GGA-PBE predicts that Ge (germanium) (P4₃2₁2) has an aggregate compressional wave velocity VP of 4.383 km/s, a S-wave velocity of the polycrystalline material of 2.736 km/s and an elastic Debye temperature θD of 322.5 K. In the lab, Ge (Fd-3m) shows a longitudinal speed of sound of 5400 m/s, or 5.4 km/s (low frequency). In the lab, Ge (cubic, Fd-3m) shows a transverse speed of sound of 3.207 km/s (0 K). In the lab, Ge (diamond, Fd-3m) shows a Debye temperature of 370 K (0 K). rVV10 gives ordered PbSnSe₁.₅Te₁.₅ (Cm) a mean Sn-site bond distance (CN = 5) of 2.946 Å. GGA-PBEsol gives RbCu4Te3 (P4/mmm) (+1.5% biaxial strain in the (001) plane) an electronic DOS in a window of about ±0.2 eV centered on the Fermi energy of 0.317 states/eV per atom, an energy relative to the unstrained structure of 0.750 meV/atom and an average in-plane stress (tensile positive) of 0.353 GPa. rev-vdW-DF2 predicts that Nb₂Si (Fm3̄m) has an electronic DOS in a window of about ±0.2 eV centered on the Fermi energy of 0.746 states/eV per atom and a ⟨vF⟩ of 5.189 10⁵ m/s. GGA-PBEsol predicts that ordered W₀.₅Mo₀.₅N (Pmm2) has an electronic DOS in a window of about ±0.2 eV centered on the Fermi energy of 0.514 states/eV per atom. optB88-vdW predicts that fluorite-type cobalt disilicide (Fm3̄m) has a bulk modulus K of 159 GPa. When CoSi2 (Fm-3m) is measured, the bulk modulus is 158 GPa (298 K, 660 A film on Si(100), from fitted C11 and C12, Brillouin scattering). PET-OMat-S (machine-learned potential) predicts that ScTaO₄ (scandium orthotantalate) (P4̄m2) has a V/N of 11 Å^3/atom. PET-MAD-S 1.6 (machine-learned potential) predicts that Li2MgTl (Fm-3m) has a ΔEf of -0.2 eV/atom. LDA gives K3Cu3As2 (R-3m) (+3% biaxial strain in the (0001) plane, other dimensions held) a hole effective mass mh* harmonically averaged over directions of 0.853 m_0, an energy relative to the unstrained structure of 8.292 meV/atom and an average in-plane stress (tensile positive) of 1.817 GPa. GGA-PBE gives Tl₅RbCl₅Br (Pmmm) (-1.6% biaxial strain in the (001) plane) an a of 4.582 Å, a lattice constant b of 6.530 Å, a cell parameter along the c axis of 14.20 Å, a ρ of 5.331 g/cm³, an average nearest-neighbor distance of 3.256 Å and a distance from rubidium to the closest atom in its first coordination shell of 3.265 Å. GGA-PBEsol predicts that HfTaC₂ (Cm) has an electronic DOS in a window of about ±0.4 eV centered on the Fermi energy of 0.260 states/eV per atom. GGA-PBE predicts that In₄Ga₂P₃As₃ (Cm) (-1.5% biaxial strain in the (001) plane, other dimensions held) has an energy relative to the unstrained structure of 5.269 meV/atom and an average in-plane stress (tensile positive) of -2.212 GPa. GGA-PBEsol predicts that ordered SrHf₀.₅Ti₀.₅O₃ (I4/m) (on the lattice of Sr2HfZrO6) has a lowest zone-center optical phonon frequency (negative if imaginary) of -48.99 cm-1, a direction-averaged optical dielectric constant of 5.314, a long-wavelength index of refraction (isotropic average) of 2.305 and a birefringence Δn (ne − no) of 0.004. GGA-PBEsol predicts that Nb₂Mo₄IrPt (Pm) has an electronic DOS in a window of about ±0.2 eV centered on the Fermi energy of 1.115 states/eV per atom. GGA-PBEsol gives Ba₃C (P6₃/mcm) (on the lattice of Ba3N) an electronic DOS in a window of about ±0.2 eV centered on the Fermi energy of 0.875 states/eV per atom. revPBE predicts that ordered Ge₀.₁₂₅Si₀.₈₇₅ (P4̄m2) (-3% biaxial strain in the (001) plane) has a theoretical direct gap Eg,dir of 0.824 eV. GGA-PBE gives FeSi (Pm-3m) a ρ of 6.547 g/cm³, an average nearest-neighbor distance of 2.400 Å, an a of 2.771 Å and a closest interatomic contact involving iron of 2.400 Å. In experiments on FeSi (Pm-3m), a = 2.77 Å (film, X-ray diffraction). In experiments on FeSi (cubic, P213), the density is 6.09 g/cm³. r²SCAN predicts that CsCl-type ruthenium monosilicide (remark: without LO-TO splitting) has a highest Γ-point phonon frequency of 234 cm-1. GGA-PBE gives beta-Ga2O3 (C2/m) (+1% uniaxial strain along [010]) a theoretical band-gap energy of 2.2 eV. As measured, unstrained Ga2O3 (C2/m) has a band gap of 4.9 eV (direct). r²SCAN predicts that GaSb (Fm-3m) (remark: doubtful: it includes the strain energy of another functional's geometry) has a ΔE (vs. P4/nmm phase) of -200.6 meV/atom. MACE-MPA-0 (machine-learned potential) gives ZrP₂ (zirconium diphosphide) (Pnma) (+1% uniaxial strain along [010]) an energy relative to the unstrained structure of 1.023 meV/atom and a uniaxial stress (+ tensile, − compressive) of 2.030 GPa. GGA-PBEsol predicts that Hf₂CoRu₃Si₄ (C222) (on the lattice of Hf2CoNi3Si4) has an electronic DOS in a window of about ±0.2 eV centered on the Fermi energy of 0.590 states/eV per atom. MACE-MPA-0 (machine-learned potential) predicts that wurtzite CdTe (P63mc) has a GH of 11.72 GPa, an E_VRH of 31.44 GPa, a single-crystal elastic constant C11 of 49.77 GPa, a single-crystal elastic constant C12 of 28.59 GPa, a single-crystal elastic constant C13 of 20.29 GPa and a single-crystal elastic constant C33 of 60.02 GPa. Experiment gives CdTe (F-43m) a shear modulus of 14.2 GPa. Experiment gives CdTe (cubic, F-43m) a Young's modulus of 36.52 GPa. GGA-PBE gives CdZnS2 (Pmn21) a V/N of 23 Å^3/atom. LDA predicts that ferroelectric lithium metatantalate (-4.5% biaxial strain in the (0001) plane, other dimensions held) has a theoretical direct gap Eg,dir of 3.981 eV. When unstrained LiTaO3 (R3c) is measured, the smallest direct gap is 4.9 eV (298 K). LDA gives ZnFeO₂ (P4/mmm) a ΔEf of -1.2 eV/atom. PET-OMat-S (machine-learned potential) gives ScCd3C (Pm-3m) a lowest zone-center optical phonon frequency (negative if imaginary) of -84.26 cm-1. GGA-PBE gives Hf₂GeO₆ (P3̄m1) a V/N of 10 Å^3/atom. GGA-PBEsol gives Cu₂MnPbTe₄ (I4̄2m) (at 4 GPa) a magnetic moment per atom of 0.4 μB per atom. HSE06@PBE predicts that ordered In₁.₅Ga₀.₅O₃ (R3) has a theoretical band-gap energy of 3.0 eV. GGA-PBE predicts that Pd₃RuGe₂Si₂ (Pm) has a ρ of 8.418 g/cm³, an average nearest-neighbor distance of 2.472 Å, an a of 5.769 Å, a lattice constant b of 3.275 Å, a cell parameter along the c axis of 6.493 Å and a cell angle beta (conventional cell) of 90.18 degrees. GGA-PBE gives Mg₂Pt (P6₂22) (remark: doubtful: it includes the strain energy of another functional's geometry) a ΔEf of -0.7 eV/atom. In experiments on Mg2Pt (I4/mcm), the formation enthalpy is -195.6 kJ/mol (powder, 298 K, solution calorimetry in tin).